Computed values

compound  symmetry  case  theory  remark  result  lab value
fluorite-type PtGa2  -  (110) slab, 8.4 Å film  PBEsol  -  density of states within about 0.2 eV of the Fermi energy 0.375 states/eV per atom  -
K2Mg5Sn3 intermetallic  No. 139  Au at the Mg position (14-fold site), 20% Au  PBE  -  density of states within about 0.4 eV of the Fermi energy 0.401 states/eV per atom  -
MgZn3O4  Pm  N substituting for O (site 4 of 4), 12.5% N  PBE  -  length of lattice vector a 5.282 Å; b-axis length 3.307 Å; cell parameter along the c axis 5.653 Å; mean dopant-site bond length (CN = 4) 1.988 Å; ΔV/V (per-atom volumes) 0.395 %  -
HfSSe  No. 11  Te at the S position, 1 in 8  PBE+D3(BJ)  -  energy of substitution 1.43 eV  -
zirconium tantalum silicide (ZrTaSi4)  No. 22  -  PBEsol  -  density of states within about 0.4 eV of the Fermi energy 0.241 states/eV per atom  -
Bi2Sb2SeTe4S  -  sheet  LDA  doubtful: it includes the strain energy of another functional's geometry  ΔE_mix vs. isostructural 2D Bi2Sb2SeTe5 and 2D Bi2Sb2SeS5 15.60 meV atom⁻¹  -
SnSeS  No. 74  -  PET-MAD-S 1.6 (machine-learned potential)  -  G_Hill 25.05 GPa; Hill Young's modulus EH 62.88 GPa; SnS2–SnSe2 mixing energy (Fd-3m endmembers as reference) 4.010 meV atom⁻¹; Hill-averaged Poisson ratio 0.255; isotropic aggregate VP 3.890 km s⁻¹; aggregate shear-wave velocity VS 2.231 km s⁻¹  -
strontium hafnium antimonide (SrHfSb2)  No. 166  neutral Hf vacancy, 28-atom cell  r2SCAN  -  density of states within about 0.4 eV of the Fermi energy 0.385 states/eV per atom  -
In6NP5  No. 3  neutral In-on-P antisite defect (site 3 of 3), 24-atom cell, from the pure elements  PBE  -  defect formation energy 2.15 eV  -
half-Heusler MnPtSb  -  neutral Sb-on-Pt antisite defect, 24-atom cell, from the pure elements  PBEsol  -  defect formation energy 3.86 eV  -
Ag2CuSn  P21/m  -  SevenNet-0 (machine-learned potential)  -  G_Hill 10.78 GPa; Hill Young's modulus EH 30.94 GPa  -
PbSnO3  R3c  neutral Pb-on-Sn antisite, 30-atom cell, from the pure elements  revPBE+D3(BJ)  doubtful: it includes the strain energy of another functional's geometry  defect formation energy 2.90 eV  -
CsInTe3  P21/c  (010) surface, 13.3 Å film  PBE  -  E_vac − E_CBM 3.00 eV  -
SiGeC4N8  No. 215  -  PBE  -  maximum zone-centre phonon frequency ω_max of the modelled cell 2435 cm⁻¹  -
Ge2HfN4  No. 9  O at the N position (site 4 of 4), 1 in 16  MACE-MPA-0 (machine-learned potential)  -  energy of substitution -2.03 eV  -
tetragonal rutile SnO2  -  -  rigid-ion Morse (force field)  -  volume per atom 12.0 Å³/atom  volume = 11.92 Å³/atom (diffraction)